{"formula": "NiSe2", "sg": "#12", "xc": "r2SCAN+SOC", "calculated bandgap energy [eV]": 0.00}
{"formula": "KAuS2O8", "sg": "P-1", "xc": "HSE06", "average volume per atom [Å^3/atom]": 15.0, "lab value": "KAuS2O8 (C2/c): volume = 13.87 Å³/atom (diffraction)"}
{"formula": "Zr2Hf2Se7Te", "sg": "#6", "xc": "HSE06+D3", "calculated bandgap energy [eV]": 0.42}
{"formula": "Hf4VC2N3", "sg": "I4mm", "xc": "PBEsol", "minimum optical phonon frequency ω_min at the Γ point (imaginary modes negative) [cm-1]": 83.87}
{"formula": "BiIn3Cu2", "sg": "#42", "xc": "r²SCAN", "density of states within about 0.2 eV of the Fermi energy [states/eV per atom]": 0.382}
{"formula": "NbTiSe", "sg": "#129", "xc": "r2SCAN+D3(BJ)", "density of states within about 0.2 eV of the Fermi energy [states/eV per atom]": 0.572}
{"formula": "ICl3", "sg": "P-1", "xc": "vdW-DF-cx", "effective mass of electrons [m0]": 0.77}
{"formula": "Sc3AsS3", "sg": "P21/m", "xc": "PET-MAD-S 1.6 (machine-learned potential)", "G_Hill [GPa]": 41.50, "polycrystalline Young's modulus (Hill) [GPa]": 105.9, "Poisson's ratio νH in the Hill approximation": 0.276, "longitudinal sound speed in the polycrystalline material [km s⁻¹]": 6.182, "polycrystalline shear wave velocity [km s⁻¹]": 3.437, "elastic Debye temperature θD [K]": 415.3}
{"formula": "L12 SnNi3", "case": "+1% biaxial strain in the (001) plane, other dimensions held", "xc": "PBEsol+SOC", "mean carrier speed at the Fermi energy [10⁵ m/s]": 1.405}
{"formula": "CuCoTi", "sg": "#107", "case": "+1.6% biaxial strain in the (001) plane", "xc": "EAM (force field)", "remark": "doubtful: it relaxed to a cell whose proportions differ from the given one's by over 8%", "E_strained − E_unstrained [meV per atom]": 1.524, "mean in-plane stress σ∥ (positive = tensile) [GPa]": 1.197}
{"formula": "GaBr2", "sg": "#164", "xc": "r2SCAN+rVV10", "density of states within about 0.2 eV of the Fermi energy [states/eV per atom]": 0.732, "mean carrier speed at the Fermi energy [10⁵ m/s]": 3.119, "G_Hill [GPa]": 9.12, "polycrystalline Young's modulus (Hill) [GPa]": 24.31, "energy difference ΔE with respect to the Cm phase [meV per atom]": 221.6, "Poisson's ratio νH in the Hill approximation": 0.333}
{"formula": "WGaInO6", "sg": "#163", "case": "-0.5% uniaxial strain along [0001]", "xc": "HSE06", "a [angstrom]": 5.070, "lattice parameter c [angstrom]": 9.200, "density [g/cm^3]": 7.532, "average nearest-neighbor distance ⟨dNN⟩ [angstrom]": 1.952, "shortest W–neighbor distance in the first coordination shell [angstrom]": 1.914, "largest W–ligand distance in the first coordination shell [angstrom]": 1.914}
{"formula": "Zr3Ru", "sg": "Pm-3n", "xc": "HSE06", "density of states within about 0.2 eV of the Fermi energy [states/eV per atom]": 0.995}
{"formula": "Ba4Sr6NiPd", "sg": "Pmmm", "xc": "PBEsol", "average volume per atom [Å^3/atom]": 46.8}
{"formula": "Sr2HfPtO6", "sg": "C2/m", "case": "at 10 GPa", "xc": "PBEsol", "average volume per atom [Å^3/atom]": 12.2}
{"formula": "ZnCa", "sg": "#221", "xc": "LDA", "density of states within about 0.4 eV of the Fermi energy [states/eV per atom]": 0.698}
{"formula": "RbAsI4O12", "sg": "C2", "xc": "r²SCAN", "remark": "doubtful", "hole effective mass mh* harmonically averaged over directions [m0]": 5.558}
{"formula": "BiNiHo", "sg": "#216", "xc": "MACE-MPA-0 (machine-learned potential)", "average volume per atom [Å^3/atom]": 22.7}
{"formula": "FeCuSr2O3S", "sg": "#129", "xc": "MACE-MPA-0 (machine-learned potential)", "average volume per atom [Å^3/atom]": 15.4}
{"formula": "Sn3In3Ni4Sb2", "sg": "#160", "xc": "PBEsol", "density of states within about 0.4 eV of the Fermi energy [states/eV per atom]": 0.400}
{"formula": "AlZn2Y", "sg": "#63", "xc": "PET-OMAD-S (machine-learned potential)", "average volume per atom [Å^3/atom]": 18.1}
{"formula": "AlRh2Mn2Ti2Ge", "sg": "#115", "xc": "r²SCAN", "total magnetic moment per atom [μB per atom]": 0.11}
{"formula": "Cu4UO5", "sg": "I4/m", "xc": "r2SCAN+D4", "calculated minimum vertical band gap [eV]": 0.488}
{"formula": "MoNiAg2Al6", "sg": "Amm2", "case": "-2% uniaxial strain along [100]", "xc": "PET-MAD-S 1.6 (machine-learned potential)", "average volume per atom [Å^3/atom]": 14.9}
{"formula": "NaSbS2", "sg": "C2/m", "xc": "WC", "calculated minimum vertical band gap [eV]": 0.245, "lab value": "NaSbS2 (alloy, Fm-3m): smallest direct gap = 2.0 eV (film, optical absorption)"}
{"formula": "Sn3Mg4GeP8", "sg": "#1", "xc": "HSE06", "calculated bandgap energy [eV]": 2.17}
{"formula": "PtC2O4", "sg": "P21/c", "xc": "rev-vdW-DF2", "strong-absorption edge at α = 10 × 10⁴ cm⁻¹ [eV]": 1.586, "R(589 nm) [%]": 22.34, "optical constant n at 589 nm": 2.142, "extinction coefficient κ (λ = 589 nm)": 1.077, "optical constant n at 193 nm": 1.723, "extinction coefficient κ (λ = 193 nm)": 0.549}
{"formula": "Co4FeZr", "sg": "#216", "case": "-3.6% biaxial strain in the (001) plane, other dimensions held", "xc": "PBEsol", "average nearest-neighbor distance ⟨dNN⟩ [angstrom]": 2.380, "shortest Co–neighbor distance in the first coordination shell [angstrom]": 2.239, "largest Co–ligand distance in the first coordination shell [angstrom]": 2.313}
{"formula": "In2SiSTe2", "sg": "#156", "xc": "PET-MAD-S 1.6 (machine-learned potential)", "enthalpy of formation [eV per atom]": -0.21}
{"formula": "BiGaZn2O6", "sg": "#146", "xc": "r²SCAN", "average volume per atom [Å^3/atom]": 11.1}
{"formula": "SnPb5S3Te3", "sg": "#156", "xc": "SevenNet-l3i5 (machine-learned potential)", "remark": "without LO-TO splitting", "highest Γ-point phonon frequency [cm-1]": 212}
{"formula": "AuCoRh2Mg4", "sg": "#166", "xc": "r²SCAN", "average volume per atom [Å^3/atom]": 15.2}